We ran PBEsol+D3 on SnGe3C2 [P3m1] (+0.8% biaxial strain in the (0001) plane) and found that its density of electronic states g(E) within roughly 0.2 eV on either side of the Fermi level is 0.111 states/eV per atom. We ran r2SCAN meta-GGA on Na2SiGeH6 [#6] and found that its orientationally averaged effective hole mass (harmonic average) is 0.714 m₀. When SiGe7 [#115] (-1% uniaxial strain along [110]) is calculated with r2SCAN meta-GGA, the strain energy is 0.761 meV atom⁻¹ and the σ (uniaxial, tension positive) is -1.081 GPa. We ran GGA-PBEsol on Pt4VMnTi2 [#65] (remark: doubtful) and found that its volume is 14.3 Å3/atom. When LaCoPoO6 [P312] (+3% biaxial strain in the (0001) plane) is calculated with HSE06 hybrid DFT, the calculated VBM–CBM gap is 2.52 eV. When Bi2PbS4 [#166] is calculated with DFT-LDA (remark: without LO-TO splitting), the maximum zone-center phonon frequency (no LO-TO splitting) is 258 cm-1. When VHfBr6 [#162] is calculated with revTPSS, the maximum atom-resolved spin moment is 2.398 Bohr magnetons. Experiment gives unstrained ZnSnO3 (R-3) a = 5.284, c = 14.091 Å (powder, X-ray diffraction). We ran HSE06 hybrid DFT on ilmenite-type ZnSnO3 [R-3] (+1.2% uniaxial strain along [0001]) and found that its a is 5.281 angstrom, its lattice parameter c is 14.29 angstrom, its crystal density is 6.702 g/cm³, its nearest-neighbor distance averaged over all atoms is 2.035 angstrom, its smallest first-neighbour distance of oxygen is 2.034 angstrom and its distance from O to its farthest first-shell neighbor is 2.321 angstrom. We ran GGA-PBEsol on radium telluride (RaTe) [#225] and found that its one-third of the trace of the high-frequency dielectric tensor is 5.968, its n∞ (orientational average) is 2.443 and its double refraction (ne − no) is 0.000. When Ga2NAs [#115] is calculated with r2SCAN meta-GGA, the volume is 16.3 Å3/atom. When Mg2Hf2GeO8 [C2] is calculated with GGA-PBEsol, the G_Hill is 42.76 GPa, the isotropic Young's modulus in the Voigt–Reuss–Hill (VRH) scheme is 115.7 GPa, the VRH Poisson's ratio is 0.352, the vL (polycrystal) is 5.362 km/s and the vt (polycrystal) is 2.560 km/s. We ran r2SCAN meta-GGA on AlInP2 [#25] (remark: without LO-TO splitting) and found that its maximum zone-center phonon frequency (no LO-TO splitting) is 452 cm-1. Experimentally, unstrained GaAs (F-43m) has a volume of 22.59 Å³/atom (diffraction). We ran r2SCAN meta-GGA on SC16 GaAs [Pa-3] (+2% uniaxial strain along [001]) and found that its volume is 21.3 Å3/atom. We ran HSE06 hybrid DFT on Ag2MgGeSe4 [#82] (+0.8% uniaxial strain along [100]) and found that its calculated minimum direct band gap is 1.591 eV, its strain energy is 0.150 meV atom⁻¹ and its σ (uniaxial, tension positive) is 0.226 GPa. We ran HSE06 hybrid DFT on NiCoZrSi2 [#119] (-1% uniaxial strain along [001]) and found that its density of electronic states g(E) within roughly 0.2 eV on either side of the Fermi level is 0.242 states/eV per atom, its degree of spin polarisation around EF is 16.89 %, its maximum atom-resolved spin moment is 1.508 Bohr magnetons, its strain energy is 0.929 meV atom⁻¹ and its σ (uniaxial, tension positive) is -2.141 GPa. When Zn3Be3S2Se4 [#8] is calculated with GGA-PBEsol, the low-frequency dielectric constant is 8.9. In experiments on PtCaGe (Pnma), the volume is 19.59 Å³/atom (diffraction). We ran r2SCAN meta-GGA on PtCaGe [#194] and found that its volume is 21.3 Å3/atom. When Mn2SnS6 [#164] is calculated with rVV10 (remark: without LO-TO splitting), the maximum zone-center phonon frequency (no LO-TO splitting) is 359 cm-1. We ran r2SCAN meta-GGA on InNaSeTe [#24] and found that its vt (polycrystal) is 1.299 km/s and its θD from elastic constants is 134.5 K. We ran HLE17 on NbMnSc2O7 [#8] (remark: doubtful) and found that its orientationally averaged effective hole mass (harmonic average) is 4.106 m₀. We ran r2SCAN meta-GGA on RuMo3 [#123] and found that its in-plane ρ0 × λ (⊥ c) is 4.942 10⁻¹⁶ Ω m² and its out-of-plane (c-axis) ρλ product is 6.815 10⁻¹⁶ Ω m². We ran r2SCAN meta-GGA on HfV3B8 [P6/mmm] and found that its density of electronic states g(E) within roughly 0.4 eV on either side of the Fermi level is 0.333 states/eV per atom. We ran PET-OMat-S (machine-learned potential) on AlNi4Ge3 [#229] and found that its lowest zone-centre optic mode frequency (negative when imaginary) is 11.53 cm-1. When pyrite-type silicon(IV) oxide [#205] is calculated with r2SCAN meta-GGA, the Γ-point frequency of the computational cell's topmost phonon branch is 832.4 cm-1.